Computed values

Compound & Space group & Case & Method & Remark & Result & observed \\
\hline
MnAu & Pm-3m & - & r2SCAN & not the ground state & magnetic moment per atom 2.16 Bohr magnetons per atom & - \\
GeSi₃O₈ & P-4 & under biaxial strain of +2.4% in the (001) plane & PBE & - & electron effective mass 1.07 m_e & - \\
AgCrO₂ & C2/m & - & SevenNet-0 (machine-learned potential) & - & volume per atom 12.7 Å³/atom & AgCrO2 (R-3m): volume 11.90 Å³/atom (diffraction) \\
NbWS₂Se₂ & Pm & - & PBE & - & electronic density of states near the Fermi level (within about 0.4 eV) 0.378 states/eV per atom & - \\
Au₄SnSb & R3 & 8 GPa & PBEsol & - & electronic density of states near the Fermi level (within about 0.2 eV) 0.336 states/eV per atom & - \\
CsRbPb2I6 & P4/mmm & - & PET-OMAD-S (machine-learned potential) & without LO-TO splitting & highest-frequency Γ mode without LO–TO splitting 118 cm⁻¹ & - \\
Ga₂TeSe & P-6m2 & 4 GPa & LDA & - & volume per atom 24.1 Å³/atom & - \\
Zn₃SSeTe & P3m1 & under biaxial strain of +1.5% in the (0001) plane & Stillinger-Weber (force field) & - & strain-induced change in total energy 6.089 meV atom⁻¹; average in-plane stress (σxx + σyy)/2 (tensile > 0) 2.624 GPa & - \\
MgZn₂O₃ & Pmm2 & - & PBE & - & ΔHf -1.81 eV/atom & - \\
CuGa2Al3O8 & P1 & on the lattice of CuIn2Al3O8 & r2SCAN & - & theoretical smallest direct gap 1.239 eV & - \\
WCrO6 & P4/mmm & - & PET-MAD-S 1.6 (machine-learned potential) & - & volume per atom 12.7 Å³/atom & - \\
WPb₂ & P6₂22 & under biaxial strain of -2% in the (0001) plane & PBEsol & - & out-of-plane strain normal to (0001) 1.735 % & - \\
GeSi₂ & I-4m2 & under biaxial strain of -0.5% in the (001) plane & Tersoff (force field) & - & strain-induced change in total energy 0.488 meV atom⁻¹; average in-plane stress (σxx + σyy)/2 (tensile > 0) -0.752 GPa & - \\
HfZrS4 & - & sheet & PBE & - & ionization potential 6.44 eV & - \\
W₂S₃Se & P-3m1 & P-3m1 ordering, 20% unlike pairs & PET-MAD-S 1.6 (machine-learned potential) & doubtful: it includes the strain energy of another functional's geometry & ΔHf -0.84 eV/atom & - \\
B2 LaMg & Pm-3m & +1% biaxial strain in the (110) plane & PBEsol & - & electronic density of states near the Fermi level (within about 0.2 eV) 1.002 states/eV per atom; ⟨vF⟩ 3.633 10⁵ m/s; strain-induced change in total energy 1.742 meV atom⁻¹; average in-plane stress (σxx + σyy)/2 (tensile > 0) 0.834 GPa & - \\
K2BaSi4 & Ima2 & +2.4% uniaxial strain along [010] & CHGNet 0.3.0 (machine-learned potential) & - & volume per atom 30.5 Å³/atom & - \\
tetragonal SrTiO3 & I4/mcm & - & PBE & - & volume per atom 12.2 Å³/atom & volume 11.84 Å³/atom (diffraction) \\
Zn₁₀SSe₈Te & Cm & - & Stillinger-Weber (force field) & - & frequency of the lowest Γ-point optical mode (negative values denote imaginary frequencies) 56.16 cm⁻¹ & - \\
Ba₂TiVS₆ & P-3m1 & - & PBEsol & - & magnetic moment per atom 0.02 Bohr magnetons per atom & - \\
SiGe & Imm2 & under biaxial strain of +2% in the (001) plane & PBE & without LO-TO splitting & highest-frequency Γ mode without LO–TO splitting 446 cm⁻¹ & Si0.5Ge0.5 (diamond-type random alloy, Fd-3m): highest zone-centre phonon 490 cm⁻¹ (film, 300 K, Raman scattering) \\
Al₂PAs & R3m & - & GFN1-xTB (tight binding) & without LO-TO splitting & highest-frequency Γ mode without LO–TO splitting 392 cm⁻¹ & - \\
Li₂SnWO₆ & P4/m & 2.5 GPa & PBEsol & - & theoretical smallest direct gap 2.547 eV & - \\
Si₂P₂O & Cmc2₁ & under biaxial strain of -2% in the (001) plane & PBE & - & unit-cell parameter a 9.902 angstrom; b 6.240 angstrom; c-axis lattice parameter 5.932 angstrom; ρ 2.430 g/cm³; average nearest-neighbor distance 1.895 angstrom; shortest O–neighbor distance in the first coordination shell 1.681 angstrom & - \\
ScPbPBr₂ & P-6m2 & - & r2SCAN+rVV10 & - & volume per atom 36.5 Å³/atom & - \\
B2 AuZn & Pm-3m & 12 GPa & r2SCAN & - & volume per atom 14.6 Å³/atom & AuZn (Pm-3m) at ambient pressure: volume 15.58 Å³/atom (diffraction) \\
Ga₂AlN₃ & P3m1 & -1% uniaxial deformation along [11-20] & HSE06@PBE & - & theoretical smallest direct gap 3.666 eV & Ga2AlN3 (alloy, P63mc): band gap 4.09 eV (film, photoluminescence peak) \\
NbNiSi & F-43m & - & r2SCAN & - & theoretical bandgap energy 0.00 eV & - \\
Hf3VN4 & Pm-3m & on the lattice of Hf3TiN4 & PBEsol & - & average nearest-neighbor distance 2.218 angstrom; average V-site bond length (6 nearest neighbors) 2.218 angstrom & - \\
Sc5Al3N8 & R-3m & at 12 GPa & r2SCAN & - & theoretical smallest direct gap 1.893 eV & - \\
MgPbZnS3 & Imm2 & - & PBE & - & ΔHf -0.74 eV/atom & - \\
Sr2ZrSnO6 & I4/m & -0.8% uniaxial strain along [001] & HSE06@PBE & - & theoretical smallest direct gap 6.096 eV & - \\